crystal & space group & case & functional & remark & result & lab value \\
\hline
TaSi$_2$C$_3$ & No. 156 & - & PET-OMat-S (machine-learned potential) & - & lowest optical phonon at the zone centre (negative if imaginary) 109.6 cm⁻¹ & - \\
Ba$_2$ZrNbO$_6$ & No. 123 & -4.5% strain along [001], no Poisson relaxation & revPBE & - & theoretical band gap 0.00 eV & - \\
Fe$_4$Pd & No. 166 & - & EAM (force field) & - & elastic constant C44 60.67 GPa; Poisson's ratio (Hill average) 0.328; longitudinal speed of sound in a polycrystal 5.558 km/s; transverse speed of sound in a polycrystal 2.813 km/s; elastic Debye temperature 408.0 K & - \\
Al$_2$TaNbO$_8$ & No. 8 & (010) in-plane biaxial strain of +2.4%, no out-of-plane cell relaxation & HSE06@PBE & - & theoretical band gap 5.68 eV & - \\
ordered GaTe$_{0.5}$S$_{0.5}$ & No. 166 & - & DFT-PBEsol & - & volume 20.8 Å³ per atom & - \\
orthorhombic barium titanate & - & (010) in-plane biaxial strain of -4.5%, no out-of-plane cell relaxation & DFT (r2SCAN) & - & theoretical smallest direct gap 3.008 eV & unstrained BaTiO3 (tetragonal, P4mm): smallest direct gap = 3.13 eV (single crystal, 298 K, from k^2 extrapolation, optical absorption edge) \\
Li$_2$SnV$_3$O$_8$ & No. 9 & - & PBE+U & - & net magnetic moment 0.36 μB per atom & - \\
Co$_3$NiSi$_4$ & No. 146 & +2.4% strain along [0001], no Poisson relaxation & DFT-PBE & - & density of states within about 0.2 eV of the Fermi level 0.402 states/eV per atom & - \\
Ba$_2$MnGe$_2$O$_8$ & No. 100 & - & PBE+U & - & net magnetic moment 0.23 μB per atom & - \\
Ge$_3$CO$_8$ & No. 5 & - & RPBE & - & mean electron effective mass 0.54 electron masses & - \\
MgZnGe2O6 & R3 & - & DFT-PBE & - & density 5.537 g/cm³; mean distance to the nearest neighbour 1.914 Å; lattice constant a 5.080 Å; lattice constant c 13.32 Å; mean distance from the Ge site to its 6 nearest neighbours 1.951 Å & - \\
Sr$_2$SnNbO$_6$ & No. 123 & - & DFT-PBE & - & volume 13.9 Å³ per atom & - \\
Ga$_2$AlNP$_2$ & No. 44 & - & PET-OMat-S (machine-learned potential) & without LO-TO splitting & highest zone-center phonon frequency 494 cm⁻¹ & - \\
SrLuGaO$_4$ & No. 107 & - & DFT (r2SCAN) & - & mean electron effective mass 0.36 electron masses & - \\
ZnMn2Se4 & Fd-3m & -1.5% biaxial strain in the (001) plane & DFT-PBEsol & - & net magnetic moment 1.05 μB per atom & - \\
WFeB & Fmmm & - & DFT-PBEsol & - & density of states within about 0.4 eV of the Fermi level 0.650 states/eV per atom; largest spin moment on one atom 1.949 μB & WFeB (Pnma): ordered moment = 0.8 μB (for Fe, 8 K, neutron powder diffraction) \\